Simulation summary

Experimentally, unstrained Hg2GeTe4 (I-4) has a band gap of 0.4 eV (polycrystal, Goldsmid-Sharp estimate from the measured Seebeck maximum). When Hg2GeTe4 (I-4, tetragonal) ([001], [100] shear strain component = +3.38%) is calculated with DFT-HSE06, the calculated min. direct gap is 0.794 eV, the strain energy is 2.149 meV per atom and the shearing stress is 0.610 GPa.

We ran DFT (LDA) on Ag3In2GaO6 (C2/m, monoclinic) and found that its calculated min. direct gap is 0.448 eV.

When Cs2SrPb2Se4 (C2/m, monoclinic) (biaxially strained by -1.5% in the (001) plane, cell otherwise fixed) is calculated with DFT-HSE06, the calculated min. direct gap is 1.706 eV, the strain energy is 2.481 meV per atom and the mean biaxial stress (tension positive) is -0.736 GPa.

When In3P2As (C2/m, monoclinic) is calculated with DFT-PBEsol, the calculated min. direct gap is 0.313 eV.

We ran DFT-HSE06 on AlBP2 (P-4m2, tetragonal) (in the unit cell of AlBAs2) and found that its calculated min. direct gap is 1.599 eV.

We ran AM05 on K2NaInI4 (P2/m, monoclinic) (+1.5% uniaxial strain parallel to [010]) and found that its calculated min. direct gap is 2.878 eV.

When Sc2ZnGeO6 (R3) is calculated with DFT-HSE06, the calculated min. direct gap is 5.328 eV.

When In2GaAl3P6 (P3m1) is calculated with DFT (LDA), the calculated min. direct gap is 0.971 eV.

We ran PBE0-1/3 on B2PAs (I-42d, tetragonal) ((100)-plane biaxial strain: +1.6%) and found that its calculated min. direct gap is 3.209 eV.

Experimentally, Al2SiO5 (Pnma) has a band gap of 9.1 eV (single crystal, XPS valence edge plus core-level electron energy loss onset). We ran DFT-HSE06 on Al2SiO5 (Cmcm, orthorhombic) and found that its calculated min. direct gap is 7.664 eV.

When SrBr2 (P42/mnm, tetragonal) (in the unit cell of CaBr2) is calculated with DD-r²SCANH, the calculated min. direct gap is 7.498 eV.

When CdHgSeTe (Pmm2, orthorhombic) is calculated with revPBE0, the calculated min. direct gap is 1.202 eV.

When TiRhAs (F-43m, cubic) is calculated with DFT-HSE06, the calculated min. direct gap is 2.386 eV.

When iridarsenite (IrAs2) (P21/c) is calculated with evGW0@r²SCAN, the calculated min. direct gap is 1.738 eV.

When CsRb3Sr2Ca2As4 (Fmm2, orthorhombic) is calculated with DFT-HSE06, the calculated min. direct gap is 1.895 eV.

We ran mBJ on Ba2AlTaO6 (P4/mmm, tetragonal) and found that its calculated min. direct gap is 2.482 eV.